Computed values

Calculations on HgF$_2$ (Pnma) with MS1 yield a cell volume per atom of 13.9 Å^3/atom. Experiment gives HgF2 (Fm-3m) a volume of 14.17 Å³/atom (diffraction).